In experiments on V2O5 (layered V2O5 (PDF 41-1426), Pmmn), the highest zone-centre phonon is 996 cm⁻¹ (powder, operando Raman spectroscopy). When V2O5 (Pnma) is calculated with r2SCAN+rVV10 (remark: without LO-TO splitting), the highest zone-center phonon frequency is 1104 cm-1.
We ran r2SCAN+U on CrMoF6 (R-3) (remark: without LO-TO splitting) and found that its highest zone-center phonon frequency is 629 cm-1.
We ran r2SCAN+rVV10 on In3Te2Se (I4/mmm) (remark: without LO-TO splitting) and found that its highest zone-center phonon frequency is 131 cm-1.
We ran DFT (r2SCAN) on ScNiAs (F-43m) (remark: without LO-TO splitting) and found that its highest zone-center phonon frequency is 267 cm-1.